Computed values

SrP (space group C2/m) by DFT-r2SCAN => formation energy -1.0 eV per atom
YVOSe2 (space group C2/m), at 2.5 GPa by r2SCAN+D3(BJ) => magnetic moment 0.4 μB per atom
SrAg2S2 (space group P-3m1) by DFT (LDA) => hole mass (harmonic mean over directions) 0.291 m_e
SnGe3Si2N8 (space group R3m) by DFT-PBEsol => hole mass (harmonic mean over directions) 0.706 m_e, shear modulus (Hill average) 151.7 GPa, Young's modulus (Hill average) 376.4 GPa, elastic constant C11 487.9 GPa, elastic constant C12 143.6 GPa
Cd2SiO4 (space group C2/m) by r2SCANh => volume 11 Å³ per atom
Be (space group P63/mmc) by WC => calculated band gap 0.0 eV; vs lab value: band gap = 0 eV (a metal, no gap)
Co3Ge (space group I4/mmm) by DFT-HSE06 => magnetic moment 1.2 μB per atom
InGa2PAs2 (space group P3m1) by DFT-r2SCAN => lowest optical phonon at the zone centre (negative if imaginary) 47.43 cm⁻¹, mean lattice thermal conductivity at 300 K 18.97 W/(m K), lattice thermal conductivity across the c axis at 300 K 20.65 W/(m K), lattice thermal conductivity along the c axis at 300 K 15.59 W/(m K), mean lattice thermal conductivity at 300 K with a single isotope of each element 19.18 W/(m K)
1T-NbSe2 (space group P-3m1), +3.6% shear strain between [11-20] and [0001] by DFT (LDA) => density of states within about 0.2 eV of the Fermi level 0.641 states/eV per atom, mean Fermi velocity 4.337 10⁵ m/s
BaPbTe2 (space group R3m) by DFT-PBEsol => lowest optical phonon at the zone centre (negative if imaginary) 49.61 cm⁻¹
Ca2AgSn (space group Fm-3m) by DFT-HSE06 => formation energy -0.5 eV per atom
In3AlAs2Sb2 (space group Pmm2) by GW (G0W0@r2SCAN) => calculated band gap 0.5 eV
Bi4O4TeS (space group Cmmm) by DFT-HSE06 => mean distance from S to its 22 nearest neighbours 3.647 Å
Mg4AlNbO8 (space group F-43m) by DFT-r2SCAN (remark: without LO-TO splitting) => highest zone-center phonon 850 cm⁻¹
LaPbO2Cl (space group I4mm) by DFT-HSE06 => calculated smallest direct gap 4.412 eV
Cs2K2Cd4AsP3 (space group Cm), at 2 GPa by CAM-B3LYP => calculated band gap 3.3 eV